Crystal, Space group, System, Functional, Result, expt.
Mg2Cd2SeTe3, "Fmm2, orthorhombic", -, PET-OMAD-S+D3(BJ) (machine-learned potential), formation energy per atom -0.6 eV/atom, -
berlinite-type gallium(III) phosphate, -, ε_biax = +2% in the (0001) plane, GGA-PBE, cell volume per atom 14 Å^3/atom, "unstrained GaPO4 (P3121): volume = 12.60 Å³/atom (173 K, diffraction)"